Computed values

compound  symmetry  case  expt.  theory  remark  result
NbW$_{2}$ intermetallic  Cmmm  (010) surface, 6.8 Å thick  -  DFT-PBE  -  surface energy 3.0 J/m²
Mo2SSe3  P2/m  sheet, 2 layers  -  HSE06@PBE  -  ionization potential 5.5 eV
strontium tin lead oxide (Sr$_{2}$SnPbO$_{6}$)  Fm$\bar{3}$m  -  -  MACE-MPA-0 (machine-learned potential)  -  energy of formation -2.0 eV per atom
lonsdaleite germanium(0001) slab  -  H-passivated thin film, t = 16.8 Å  -  hybrid DFT (HSE06)  -  theoretical smallest direct gap 0.530 eV
barium cobalt nickel arsenide (BaCoNiAs$_{2}$)  I$\bar{4}$m2  (100) surface, 8.1 Å thick  -  DFT-PBE  -  surface energy 0.7 J/m²
Na$_{3}$LiTa$_{2}$Nb$_{2}$O$_{12}$  Cm  -  -  DFT-PBE  -  volume 16 Å³ per atom
In$_{6}$P$_{3}$Sb$_{2}$As  P31m  -  -  DFT-PBEsol  -  volume 29 Å³ per atom
Mg2Cd2HgTeSe4  C2  -  -  DFT-PBEsol  -  volume 29 Å³ per atom
Co$_{3}$Cu intermetallic  I4/mmm  (100) surface, 3.5 Å thick  -  MACE-MPA-0 (machine-learned potential)  -  surface energy 2.1 J/m²
Au3AgIn  P3m1  (11-20) surface, 4.6 Å film  -  PET-OMat-S (machine-learned potential)  -  surface energy 0.6 J/m²
Sn4SSe7  Pm  -  -  PET-OMAD-S+D3(BJ) (machine-learned potential)  -  bulk modulus 46 GPa
Pt2Mo-type VNi$_{2}$(001) slab  -  7.5 Å thick  -  DFT-PBEsol  -  work function 5.0 eV
tetrapalladium sulfide (Pd$_{4}$S)  P$\bar{4}$2$_{1}$c  (100) surface, 10.4 Å thick  -  CHGNet 0.3.0 (machine-learned potential)  -  surface energy 0.7 J/m²
BiSbO4  Cmmm  (010) surface, 7.4 Å film  -  MACE-MPA-0+D3(BJ) (machine-learned potential)  -  surface energy 0.5 J/m²
zinc gallium aluminum oxide (Zn$_{2}$GaAl$_{3}$O$_{8}$)  Cm  neutral O vacancy defect (VO) (site 4 of 8), supercell size: 28 atoms  -  DFT (r2SCAN)  -  theoretical widest gap near the Fermi level 2.778 eV; theoretical gap between filled and empty levels 2.778 eV
gamma-InSe  R3m  sheet, 1 layer  InSe (gamma, layered, R3m): optical gap = 1.9 eV (few layers, 2 layers, photoluminescence)  HSE06@PBE  -  theoretical band gap 2.3 eV
zinc-blende GaP  F-43m  -  volume = 20.24 Å³/atom (diffraction)  PBE+D3  -  volume 21 Å³ per atom
hafnium vanadium silicide (HfVSi)  P4/nmm  substitutional Al on the Si site (Al$_{Si}$), 1 out of 8  -  SevenNet-0 (machine-learned potential)  -  substitution energy 1.7 eV
sinoite (disilicon dinitride oxide)  -  -  -  DFT (r2SCAN)  -  bulk modulus 136 GPa
CoNiGeSi$_{3}$  R3m  -  -  DFT (r2SCAN)  -  lattice constant a 3.816 Å; lattice constant c 18.76 Å; density 5.780 g/cm³; mean distance to the nearest neighbour 2.311 Å; shortest distance between two atoms 2.275 Å
CsGaS2-mC16  C2/c  neutral Cs vacancy, 32-atom cell, from the pure elements  -  DFT-PBE  -  defect formation energy 3.6 eV
CsCNS(100) slab  Pnma  8.2 Å thick  -  HSE06@PBE  -  ionization potential 6.2 eV
In$_{6}$P$_{4}$SbAs  C222  -  -  DFT-PBEsol  -  volume 27 Å³ per atom
ordered Hf$_{0.5}$Ti$_{0.5}$N  P4/mmm  neutral N interstitial (N$_{i}$), supercell size: 32 atoms  -  DFT-PBEsol  -  density of states within about 0.4 eV of the Fermi level 0.353 states/eV per atom
InAlPAs  R3m  -  -  HSE06@PBE  -  theoretical band gap 1.5 eV
Cs2AgInCl2F4  I4/mmm  -  -  DFT (r2SCAN)  -  hole mass (harmonic mean over directions) 1.243 m_e
CaMg3H8  Immm  Ga substituting for Mg (site 1 of 2), 1 in 6  -  DFT (r2SCAN)  -  lattice constant a 6.200 Å; lattice constant b 6.492 Å; lattice constant c 6.709 Å; mean distance from the doped site to its 6 nearest neighbours 1.881 Å; change in volume per atom -0.486 %
magnesium oxide (MgO)  Fm$\bar{3}$m  (001) surface, 8.5 Å thick  surface energy = 1.15 J/m² ((001) face, extrapolated to 0 K)  DFT-PBE  -  surface energy 0.9 J/m²
cadmium tin oxide (Cd$_{2}$Sn$_{3}$O$_{8}$)  C2/m  -  -  DFT-PBE  without LO-TO splitting  top optical phonon 615 cm⁻¹
Si$_{4}$C$_{3}$Ge  Cm  substitutional As on the C site (AsC) (site 2 of 3), 16.7% As substitution  -  LAK  -  density of states within about 0.4 eV of the Fermi level 0.094 states/eV per atom
Sn$_{2}$Sb$_{2}$Se$_{5}$(010) slab  Cm  5.9 Å thick  -  DFT-PBE  -  mean distance to the nearest neighbour 2.651 Å; distance between the film's outermost nuclei 3.355 Å; shortest distance between two atoms 2.571 Å
ordered Hf$_{0.5}$Zr$_{0.5}$N  Pmmn  -  -  PET-OMAD-S (machine-learned potential)  -  bulk modulus 236 GPa